Calculated properties

1. hexagonal CoRh2 (P-62m): r2SCAN cell volume per atom 13.1 Å3/atom
2. monoclinic Rh3Pt4As10P4 (P21/c): r2SCAN cell volume per atom 17.1 Å3/atom
3. orthorhombic ZrPtSi (Pnma): r2SCAN cell volume per atom 16.4 Å3/atom; vs expt.: volume = 16.17 Å³/atom (295 K, diffraction)
4. Hg3BeS4 (I-42m): r2SCAN cell volume per atom 22.4 Å3/atom
5. trigonal Mn4Se3Br2 (P-3m1): r2SCAN+rVV10 cell volume per atom 21.9 Å3/atom
6. Nd5Zn4I (P4/mmm): r2SCAN+rVV10 cell volume per atom 25.8 Å3/atom
7. hexagonal Ta3SbSe6 (P6322): r2SCAN+rVV10 cell volume per atom 22.6 Å3/atom
8. VSbI2 (P-3m1): r2SCAN+rVV10 cell volume per atom 33.4 Å3/atom
9. PtSbAs (Pnma): LDA cell volume per atom 21.2 Å3/atom
10. HfZrN2 (I41/amd): r2SCAN cell volume per atom 11.8 Å3/atom
11. TiCu2As2 (P-3m1): r2SCAN cell volume per atom 15.9 Å3/atom
12. orthorhombic LaBi2CuO4Br2 (Cccm): HSE06 cell volume per atom 19.6 Å3/atom
13. rhombohedral Ce6UO12 (R-3): r2SCAN cell volume per atom 15.8 Å3/atom
14. rhombohedral Ac2AsSe (R-3m): r2SCAN cell volume per atom 32.5 Å3/atom
15. AlCrO3 (R3c): HSE06 cell volume per atom 9.1 Å3/atom
16. Ba2ZrSe2S2 (I4/mmm): r2SCAN cell volume per atom 30.4 Å3/atom
17. triclinic Fe6SnSe14 (P-1), non-spin-polarized: r2SCAN+rVV10 cell volume per atom 17.7 Å3/atom
18. tetragonal CoSi4 (P4/mmm): PBEsol cell volume per atom 13.9 Å3/atom
19. cubic cesium niobate (Fd-3m): r2SCAN+rVV10 cell volume per atom 15.9 Å3/atom; vs expt.: CsNbO3 (P21/c): volume = 18.67 Å³/atom (diffraction)
20. cubic Fe10GaB3 (Fm-3m): r2SCAN cell volume per atom 10.7 Å3/atom
21. tetragonal Mn4Rh3Te4 (I-42m): r2SCAN cell volume per atom 20.4 Å3/atom
22. orthorhombic CuHgTeBr (Pmma): r2SCAN cell volume per atom 28.9 Å3/atom
23. orthorhombic AlSb2 (Cmc21): r2SCAN+rVV10 cell volume per atom 31.8 Å3/atom
24. orthorhombic CsLi3I4 (Cmcm): r2SCAN cell volume per atom 35.3 Å3/atom